Calculated properties

According to DFT-r2SCAN, Pd₃S (Cmcm, #63) has a pressure coefficient dω/dp of the highest optical phonon of 5.6 cm-1/GPa, a Grueneisen coefficient of the highest-lying vibrational mode of 1.64, a minimum mode Grüneisen parameter γ_min (ω ≥ 50 cm-1) of 0.4 and a K0 of 106 GPa.

According to DFT-r2SCAN, Yb₂O₂(CN₂) (P-3m1, #164) has a phonon contribution to the Helmholtz free energy (T = 50 K) of 83 meV atom⁻¹, a phonon contribution to the Helmholtz free energy (T = 100 K) of 82 meV atom⁻¹, a phonon contribution to the Helmholtz free energy (T = 200 K) of 72 meV atom⁻¹, a phonon contribution to the Helmholtz free energy (T = 298 K) of 55 meV atom⁻¹, a phonon contribution to the Helmholtz free energy (T = 600 K) of -32 meV atom⁻¹ and a phonon contribution to the Helmholtz free energy (T = 1000 K) of -200 meV atom⁻¹.

At the DFT-HSE06 level, B₄C (tetraboron carbide) (Cm, #8) shows a high-frequency relative permittivity of 6.50, a refractive index of 2.55, a birefringence of 0.036, a sub-bandgap reflectance of 0.191 and an αe of 5.58 Å³ per formula unit. In the lab, B4C (R-3m) shows a refractive index of 3.19 (at 18500 nm).

According to r2SCAN and r2SCAN+rVV10, Cd3BeTe4 (I-42m) has a high-frequency relative permittivity of 7.44, an ionic contribution to the dielectric constant of 2.87, a refractive index of 2.73, a birefringence of 0.029, a sub-bandgap reflectance of 0.215 and an αe of 40.5 Å³ per formula unit.

At the DFT-r2SCAN level, CaIn₂O₄ (calcium indium oxide) (Cmcm, #63) shows an αe of 1.50, an electron polaron binding energy Ep of 86 meV, an electron polaron mass of 0.35 m₀ and an effective LO phonon energy ħω_LO of 56 meV.

According to r2SCAN+U, MgMn5O8 (I-4m2) (at 300 K) has a third- to second-order force ratio F3/F2 in percent at classical thermal displacements of 16, a % of heat-carrying phonon scattering from 4ph processes of 5 and a wave-like tunneling share of κL in percent of 4.

According to DFT-r2SCAN, KTe₃O₆F (R-3, #148) (300 K) has a κL along a in a single 100 nm grain of 1.3 W/m·K, a b-axis lattice thermal conductivity of a single 100 nm grain of 1.3 W/m·K and an intragranular κ_lat along the c axis (grain size 100 nm) of 0.45 W/m·K.

According to DFT-r2SCAN, KNaSnF₆ (Pna2₁, #33) has a maximum longitudinal piezoelectric coefficient e33* of 0.13 C m⁻², an effective d33 along the optimum direction of 5.2 pC/N, a maximum shear piezoelectric coefficient d of 10.2 pC/N, a magnitude of the piezoelectric charge constant under hydrostatic pressure of 3.9 pC/N, a maximum longitudinal g coefficient of 114 mV m/N and a highest thickness coupling coefficient k_t² of 0.9 %.

According to DFT-r2SCAN, LiDyO₂ (Pnma, #62) (300 K) has a lattice contribution to the thermal conductivity of 6.1 W/m·K, a lattice thermal conductivity without isotope scattering of 6.2 W/m·K, a lattice thermal conductivity κL for 100 nm grains of 3.8 W/m·K, a lattice thermal diffusivity of 2.3 mm²/s, a constant-volume volumetric heat capacity ρc_v of 2.64 MJ/(m³ K) and a heat-capacity-weighted anharmonic linewidth (% of frequency) of 3.8.

At the DFT-r2SCAN level, Sr₃RuO₆ (R-3, #148) shows a square root of the c-axis mean-square displacement (MSD) of Sr at 298 K of 0.097 Å, an rms vibrational amplitude of strontium in a direction perpendicular to c at 298 K of 0.082 Å, a square root of the c-axis mean-square displacement (MSD) of Ru at 298 K of 0.076 Å, an rms vibrational amplitude of ruthenium in a direction perpendicular to c at 298 K of 0.066 Å, a square root of the c-axis mean-square displacement (MSD) of O at 298 K of 0.101 Å and an rms vibrational amplitude of oxygen in a direction perpendicular to c at 298 K of 0.091 Å.

At the r2SCAN+U level, FeTiO₃ (ferrous titanate) (P1, #1) shows a percentage change in lattice constant a for a volume change of 1% of 0.25, a per cent change in b-axis length for a unit-cell volume change of 1 per cent of 0.25 and a percent change in lattice parameter c per 1% change in volume of 0.37.

At the DFT-r2SCAN level, HfSiO4 (I41/amd) shows a static k value of 11.6. Measurements on it find a static permittivity of 9.71 (powder, LCR meter at 1 MHz).